DFT results

NaLi5CdBr8 (No. 71) by DFT-PBEsol → ⟨ε∞⟩ 3.598
fcc lanthanum by DFT-r2SCAN → density of states within about 0.2 eV of the Fermi energy 1.810 states/eV per atom, average band velocity magnitude at EF 4.146 10⁵ m/s
ZrTiSi2 (Pmn21), (100) surface, 7.4 Å film by DFT-r2SCAN (remark: doubtful: it includes the strain energy of another functional's geometry) → specific surface energy 1.91 J/m²
CdO (F-43m), (110) surface, 5.4 Å film by DFT-PBEsol → electron affinity χ 4.81 eV
InGaBi2 (P-4m2), Sn substituting for Ga, 25% Sn by DFT (LDA) → a-axis lattice constant 4.779 angstrom, c lattice constant 4.805 angstrom, average of the 8 shortest interatomic distances from the doping site 3.269 angstrom, per-atom volume change ΔV/V0 2.448 %
Sb2S3 (C2/m), sheet, 1 layer by PBE+D3(BJ) → cleavage energy 0.31 J/m²
PbGeC2 (No. 115), point defect V_{Pb} (q = 0), 32-atom cell, from the pure elements by DFT-PBEsol → defect formation enthalpy ΔHf 4.19 eV
TiNbCo4 (No. 216), point defect Ti_{Co} (q = 0), 24-atom cell by DFT-PBEsol → density of states within about 0.4 eV of the Fermi energy 1.359 states/eV per atom
WSSe (P-3m1), sheet, 1 layer by rev-vdW-DF2 → directionally averaged hole effective mass (harmonic mean) 0.475 m_e
Al2AsP (No. 156), (11-20) face, 3.9 Å film by HSE06@PBE → calculated direct band gap 3.027 eV
LiF (Fm-3m), (001) surface, 22.0 Å film by PBE+D3(BJ) (remark: doubtful: it includes the strain energy of another functional's geometry) → specific surface energy 0.60 J/m² [experimental value: LiF (Fm-3m): surface energy = 0.34 J/m² (experimental)]
α-SnO (P4/nmm), sheet, 3 layers by DFT (LDA) → electron affinity χ 4.03 eV [experimental value: SnO (P4/nmm): electron affinity = 3.8 eV (printed film about 4 nm thick, UPS)]
InAl5N6 (No. 8) by DFT-PBEsol → mean separation ⟨d⟩ between aluminum and its 4 closest neighbors 1.911 angstrom
HfSnS2Te2, atomically thin sheet by DFT-PBEsol (remark: doubtful) → work function Φ 5.64 eV
Al7BSb4As4 (No. 6) by DFT-PBEsol → formation enthalpy -0.07 eV/atom
wurtzite GaP (P63mc), (11-20) surface, 3.9 Å film by HSE06@PBE → electron affinity χ 3.52 eV [experimental value: GaP (cubic, F-43m): electron affinity = 4 eV]
GaNbC2 (No. 186), (10-10) face, 8.9 Å film by DFT-PBE → average nearest-neighbour interatomic distance 1.978 angstrom, slab thickness between the outermost nuclei 8.177 angstrom, shortest nearest-neighbor distance 1.903 angstrom
MgGeBr6 (No. 146) by PBE+D3(BJ) → calculated direct band gap 1.467 eV
La2Y2N3F3 (No. 6) by DFT-PBE → mean separation ⟨d⟩ between lanthanum and its 7 closest neighbors 2.526 angstrom
Al2AsSb (No. 115), point defect Sn_{Sb}, 1 in 8 by DFT-PBEsol → energy of substitution 1.21 eV
2H-SiC (P63mc), (10-10) surface, 10.7 Å film, hydrogen-capped by DFT-r2SCAN → electron affinity χ 1.99 eV
Ta3NbSi4C8 (I-4m2), neutral Ta vacancy (site 2 of 2), 32-atom cell by DFT-PBE → density of states within about 0.4 eV of the Fermi energy 0.343 states/eV per atom
FeOCl-type hafnium nitride chloride, atomically thin sheet, 2 layers by optB88-vdW → ionization energy 6.68 eV
BaSr3Zr4O12 (Pm) by DFT-PBE → mean separation ⟨d⟩ between strontium and its 8 closest neighbors 2.757 angstrom, mean separation ⟨d⟩ between barium and its 8 closest neighbors 2.844 angstrom
1T-nickel ditelluride, (11-20) face, 9.7 Å film by DFT-PBE → work function Φ 4.64 eV [experimental value: NiTe2 (P-3m1): work function = 4.5 eV (single crystal, (0001) face, 300 K, low-energy cutoff in two-photon photoemission)]
Nb6AsP5 (Imm2), (010) surface, 15.1 Å film by DFT-PBE → work function Φ 4.65 eV
Zn2Ge2As3P (No. 5) by SCAN (remark: doubtful: it includes the strain energy of another functional's geometry) → formation enthalpy -0.21 eV/atom
WMoS4 (No. 51), atomically thin sheet, 2 layers by rev-vdW-DF2 → calculated direct band gap 1.651 eV [experimental value: bulk WMoS4 (alloy, P63/mmc): smallest direct gap = 1.85 eV (photoluminescence)]
B2CTe (No. 156), atomically thin sheet, 2 layers by DFT-r2SCAN (remark: doubtful) → work function Φ 2.97 eV
BN (boron nitride) (No. 42) by rev-vdW-DF2 → formation enthalpy -1.35 eV/atom [experimental value: BN (phase not stated): formation enthalpy = -1.318 eV/atom (298 K)]
Mg3NH3 (Pm-3m), neutral Mg vacancy, 56-atom cell by DFT-PBE (remark: doubtful: the moment doesn't fit the electron count, so bands are partly filled on this k-mesh) → calculated largest spacing between adjacent energy levels near the Fermi level 3.030 eV, calculated energy gap between occupied and unoccupied states 0.000 eV
Ti4VCrC4 (C2/m), neutral C vacancy (next to 1 Cr, 3 Ti and 2 V), 30-atom cell, from the pure elements by DFT-r2SCAN (remark: doubtful: it includes the strain energy of another functional's geometry) → defect formation enthalpy ΔHf 1.81 eV